Heusler MnNi2Ge [Fm-3m] | PBEsol | volume: 11.7 Å³ per atom
ordered In0.5Al0.25Ga0.25As0.75Sb0.25 [Amm2, no. 38], Amm2 ordered phase, 50% dissimilar pairs | PBEsol | volume: 26.8 Å³ per atom
ordered Ga4P2.5Sb0.5Bi [R3m, no. 160] | PBEsol | volume: 23.8 Å³ per atom
RuCoNiSi6 [P3m1, no. 156], (10-10) plane strained biaxially by +1% | PET-OMat-S (machine-learned potential) | volume: 13.9 Å³ per atom
FePtNi6 [P4/mmm, no. 123] | PBEsol | volume: 11.2 Å³ per atom
CdZn3O4 [P1], P1 order with 42% unlike pairs | SevenNet-0+D3(BJ) (machine-learned potential) | volume: 13.2 Å³ per atom
L12 TaCo3 [Pm-3m], +0.75% biaxial strain in the (110) plane | optB88-vdW | volume: 12.1 Å³ per atom [measured: unstrained TaCo3 (Pm-3m): volume 12.36 Å³/atom (diffraction)]
V3Ga2N [P4_132, no. 213] | PET-OMat-S (machine-learned potential) | volume: 12.0 Å³ per atom
cubic BaZrO3 | PBEsol | volume: 14.6 Å³ per atom [measured: volume 14.73 Å³/atom (diffraction)]
Ba2ScTaO6 [P4/mmm, no. 123], P4/mmm ordered phase, 33% dissimilar pairs | PBEsol | volume: 13.8 Å³ per atom
Cd7S5Se2 [I-4m2] | PBE+D3 | volume: 26.5 Å³ per atom
VMnNiGe [F-43m, no. 216], under 16 GPa pressure | PBE | volume: 11.4 Å³ per atom
tetragonal MoB, uniaxial [100] strain of +2% | PBEsol | volume: 10.3 Å³ per atom [measured: unstrained MoB (I41/amd): volume 10.23 Å³/atom (diffraction)]
SrCaSi [Pnma, no. 62], (001) plane strained biaxially by -1% | r2SCAN | volume: 30.0 Å³ per atom [measured: unstrained SrCaSi (Pnma): volume 30.63 Å³/atom (diffraction)]
diamond-cubic Ge [Fd-3m] | PET-OMAD-S (machine-learned potential) | volume: 22.8 Å³ per atom [measured: volume 22.63 Å³/atom (diffraction)]
LiMg2Hg [Fm-3m] | PBE | volume: 19.6 Å³ per atom